When a 2D slab of S2 Se2 Sn1 Zr1 (Pm) (thickness 1 layer) is calculated with r²SCAN+rVV10, the calculated electronic band gap is 0.00 eV. When O4 Ta1 W1 (Cmmm) is calculated with r2SCAN, the calculated electronic band gap is 0.00 eV. Measurements on bulk Bi2 Ge1 Te4 (R-3m) find a band gap of 0.18 eV. We ran r2SCAN on a 2D slab of Bi2 Ge1 Te4 (R-3m) (thickness 1 layer) and found that its calculated electronic band gap is 1.28 eV. As measured, CdSe0.6Te0.4 (hexagonal, P63mc) has a band gap of 1.55 eV (film, optical absorption). We ran HSE06@PBE on Cd5Se3Te2 (Imm2) and found that its calculated electronic band gap is 0.94 eV.